First-principles data

With PET-OMat-S+D3(BJ) (machine-learned potential), we obtain for Sn5ZnO6 (Pmm2) (+1% uniaxial strain along [010]) a volume of 17.2 Å³/atom.
Calculations on triclinic GeSiN$_2$O (#1) (P1-type order, 62% pairs of dissimilar atoms) with LDA yield a volume of 12.4 Å³/atom.
Calculations on cubic NaDyPd$_6$O$_8$ (#200) with SevenNet-l3i5 (machine-learned potential) yield a volume of 12.4 Å³/atom.
With PBEsol, we obtain for monoclinic Bi$_2$RuFeO$_6$ (#12) (P = 1.5 GPa) a volume of 12.0 Å³/atom.
Calculations on tetragonal LaNbO$_4$ (#115) with r2SCAN yield a volume of 12.6 Å³/atom. In the lab, LaNbO4 (C2/c) shows a volume of 13.95 Å³/atom (diffraction).
With PET-OMat-S (machine-learned potential), we obtain for monoclinic PbSn$_9$ (#5) a volume of 29.0 Å³/atom.
Calculations on Ga2Al2N3Sb (P3m1) with PET-OMat-S (machine-learned potential) yield a volume of 14.9 Å³/atom.
Calculations on tetragonal SrNi$_2$As$_2$ (#139) (ε$_{biax}$ = +3% in the (001) plane) with r2SCAN yield a volume of 18.1 Å³/atom.
With MACE-MPA-0 (machine-learned potential), we obtain for trigonal CoAgCu (#156) (ε$_{biax}$ = -1.5% in the (0001) plane) a volume of 13.6 Å³/atom.
Calculations on HCrO2 (Pm) with MACE-MPA-0 (machine-learned potential) (remark: doubtful) yield a volume of 8.8 Å³/atom. Measurements on HCrO2 (Pmn21) find a volume of 7.82 Å³/atom (diffraction).
With MACE-MPA-0 (machine-learned potential), we obtain for Pb2HfTiO6 (P4mm) a volume of 14.0 Å³/atom.
Calculations on rhombohedral ordered HgSe$_{0.5}$Te$_{0.5}$ (#160) with PBE yield a volume of 33.8 Å³/atom.
Calculations on rhombohedral PdNiSi$_4$ (#166) (P = 2.5 GPa) with PBE yield a volume of 14.7 Å³/atom.
Calculations on tetragonal CsN$_2$ (#139) with PBEsol yield a volume of 24.8 Å³/atom.
With PBE, we obtain for cubic KNbO$_3$ (#221) a volume of 13.0 Å³/atom. When KNbO3 (P4mm) is measured, the volume is 12.98 Å³/atom (diffraction).
Calculations on orthorhombic NbWMoSi$_6$ (#42) with PBEsol yield a volume of 13.7 Å³/atom.
With MACE-MPA-0+D3(BJ) (machine-learned potential), we obtain for Li2TaNbO6 (C2) (-2% uniaxial strain along [010]) a volume of 11.8 Å³/atom.
Calculations on tetragonal KLiTe (#129) (ε$_{biax}$ = -1.5% in the (001) plane) with rev-vdW-DF2 yield a volume of 28.9 Å³/atom. Experiment gives unstrained KLiTe (P4/nmm) a volume of 30.12 Å³/atom (diffraction).
Calculations on trigonal Cu$_2$CdSnO$_4$ (#164) (P = 5 GPa) with MACE-MPA-0 (machine-learned potential) yield a volume of 14.3 Å³/atom.
Calculations on PbSi2CGe2 (P3m1) with PBE yield a volume of 18.9 Å³/atom.
Calculations on orthorhombic ZrTiSiGe (#25) with PBE yield a volume of 17.4 Å³/atom.
Calculations on fcc Pt with GFN1-xTB (tight binding) yield a volume of 17.3 Å³/atom. In the lab, it shows a volume of 15.08 Å³/atom (diffraction).
Calculations on rhombohedral ordered Cd$_{0.5}$Zn$_{0.5}$S (#160) (ε$_{biax}$ = -1% in the (0001) plane) with Stillinger-Weber (force field) yield a volume of 21.9 Å³/atom.
Calculations on tetragonal ordered Zr$_{0.5}$Ti$_{0.5}$O$_2$ (#115) with PBE yield a volume of 10.9 Å³/atom.